C15H22O3 (P1): calculated and measured properties

Volume. Calculations give 8.21 Å³/atom with r²SCAN+rVV10. Experiment gives 8.65 Å³/atom (123 K, diffraction).